First-principles data

- ZnTi6Sb2 (P-62m, No. 189): PET-OMAD-S (machine-learned potential) shear modulus (Hill average) 56.52 GPa, Young's modulus (Hill average) 145.9 GPa, elastic constant C11 202.9 GPa, elastic constant C12 78.76 GPa, elastic constant C13 91.45 GPa, elastic constant C33 134.9 GPa
- Ga5InP6 (Pmm2, No. 25): GGA-PBEsol (remark: doubtful) mean electron effective mass 0.19 electron masses
- stannite-type SnZnCu2Se4, -1.6% [110] uniaxial strain: PET-OMAD-S (machine-learned potential) energy relative to the unstrained cell 1.213 meV/atom, uniaxial stress, positive in tension -1.084 GPa
- Nb2Au4TlKS8 (Pm, No. 6): HSE theoretical smallest direct gap 2.226 eV, hole mass (harmonic mean over directions) 0.965 m_e
- Zn2Ag2Sr3P4 (P-3m1, No. 164): HSE lowest optical phonon at the zone centre (negative if imaginary) 51.79 cm⁻¹
- MgCdS2 (R3m), -0.5% uniaxial strain along [0001]: PET-OMat-S+D3(BJ) (machine-learned potential) volume 23.6 Å³ per atom
- ordered Mg0.2Zn0.8S0.2Se0.8 (I-4m2, No. 119): DFT-LDA volume 22.3 Å³ per atom
- AlHf2Ge2 (C2/m, No. 12): SOGGA volume 17.2 Å³ per atom
- SnTaBa2O6 (P4/mmm, No. 123), +1.5% [110] uniaxial strain: r²SCAN lattice constant a 4.173 Å, lattice constant c 8.390 Å, density 7.619 g/cm³, mean distance to the nearest neighbour 2.215 Å, shortest distance from Sn to its first shell of neighbours 2.087 Å, longest distance from Sn to its first shell of neighbours 2.242 Å
- ilmenite-type ZnGeO3 (R-3, No. 148), +1.2% equibiaxial strain in (0001): HSE06+BSE refractive index at 589 nm with excitons 2.013
- ordered Cs0.5Rb0.5In0.5Ga0.5O2 (I-4, No. 82): r²SCAN mean electron effective mass 0.37 electron masses
- Hf2TiSiO8 (Cmm2): r²SCAN50 theoretical smallest direct gap 7.302 eV
- SnIn3Ca2 (Cm, No. 8): AM05 (remark: doubtful: it includes the strain energy of another functional's geometry) formation energy -0.43 eV per atom
- ordered ZnSn0.5Si0.5As2 (I-4, No. 82): r²SCAN formation energy -0.27 eV per atom
- Y2PdAg (P4/mmm), +1% biaxial strain in the (110) plane: DFT-LDA density of states within about 0.2 eV of the Fermi level 0.781 states/eV per atom, energy relative to the unstrained cell 1.685 meV/atom, mean in-plane stress, positive in tension 1.292 GPa
- Sn2CSi5 (Cmm2, No. 35): DFT-LDA lowest optical phonon at the zone centre (negative if imaginary) 82.64 cm⁻¹
- Sr2OTe (P4/nmm, No. 129): SCAN theoretical band gap 2.36 eV
- YKO2 (P6_3/mmc, No. 194): DFT-LDA (remark: doubtful: it includes the strain energy of another functional's geometry) formation energy -3.10 eV per atom
- ordered Hf3Te0.5Se1.5 (Amm2, No. 38): rVV10 formation energy -0.78 eV per atom
- hexagonal Na3P (P63/mmc): PET-OMAD-S (machine-learned potential) shear modulus (Hill average) 14.64 GPa, Young's modulus (Hill average) 36.63 GPa, elastic constant C11 48.05 GPa, elastic constant C12 20.34 GPa, elastic constant C13 6.10 GPa, elastic constant C33 59.72 GPa
- ordered LaSn0.25Ge0.75 (Cm, No. 8), -2% equibiaxial strain in (010): SCAN theoretical band gap 0.00 eV
- PbNd3N (Pm-3m, No. 221): PBEsol+U+SOC net magnetic moment 1.87 μB per atom
- Al2CuMo3 (Amm2, No. 38): GGA-PBEsol (remark: without LO-TO splitting) highest zone-center phonon frequency 387 cm⁻¹
- Sn3CdPb2Te6 (C2/m, No. 12): GGA-PBEsol lowest optical phonon at the zone centre (negative if imaginary) 20.77 cm⁻¹
- Al2GaN3 (Cc, No. 9): HISS theoretical band gap 5.28 eV [experiment: Al2GaN3 (alloy, P63mc): band gap = 4.87 eV (film, optical transmittance and reflectance)]
- BiSeI (C2/m, No. 12): rVV10 formation energy -0.58 eV per atom [experiment: BiSeI (Pnma): formation enthalpy = -103 kJ/mol (at 298 K, by electromotive force measurements)]
- Ti3GeO8 (C222, No. 21): HSE volume 11.1 Å³ per atom
- BiTa2Na3O9 (P-3m1, No. 164): MACE-MPA-0 (machine-learned potential) volume 13.3 Å³ per atom
- ordered GaP0.4As0.4Sb0.2 (I-4m2, No. 119): PET-OMAD-S (machine-learned potential) volume 22.7 Å³ per atom
- Al2In2N3As (P-4m2, No. 115): r²SCAN volume 15.4 Å³ per atom
- HgNaCsTe2 (I-4m2, No. 119): mBJ hole mass (harmonic mean over directions) 0.456 m_e
- HfTiSn2C4 (P3m1), -3% biaxial strain in the (11-20) plane: r²SCAN lattice constant a 3.467 Å, lattice constant c 11.09 Å, density 7.168 g/cm³, mean distance to the nearest neighbour 2.089 Å, shortest distance from Hf to its first shell of neighbours 2.125 Å, longest distance from Hf to its first shell of neighbours 2.149 Å